Computed values

Compound  Symmetry  Case  Theory  Remark  Result  observed
Bi1 F4 In1  C2/c  -  rMS-RPBEl  doubtful: it includes the strain energy of another functional's geometry  formation enthalpy -1.9 eV per atom  -
Heusler GdPd$_2$In  -  (001) in-plane biaxial strain of -1%  HSE06  -  total magnetic moment per atom 1.8 μB per atom  -
dimagnesium titanate  C2/m  using the Mg$_2$HfO$_4$ cell parameters  LDA  -  calculated band-gap energy 2.6 eV  -
Eu3 La1 Po4  Pm-3m  -  PBEsol  doubtful  D(E) averaged from about 0.4 eV below to about 0.4 eV above E$_F$ 1.506 states/eV per atom  -
VIrPd  P63/mmc  -  PBEsol  -  lowest q = 0 optical phonon frequency ν$_{opt}$ (minus sign if imaginary) 60.71 cm⁻¹  -
Ba2 Li2 S5 Zr1  C2/m  -  r2SCAN  -  lowest q = 0 optical phonon frequency ν$_{opt}$ (minus sign if imaginary) 34.55 cm⁻¹; direction-averaged optical dielectric constant 5.356; directionally averaged long-wavelength refractive index 2.314  -
C1 N2 O1 S2  P2$_1$2$_1$2$_1$  -  HSE06+D3(BJ)  -  electron effective mass 2.34 mₑ  -
silver indium ditelluride  P-4m2  -  MS0  -  volume 33 Å³/atom  AgInTe2 (I-42d): volume = 33.02 Å³/atom (diffraction)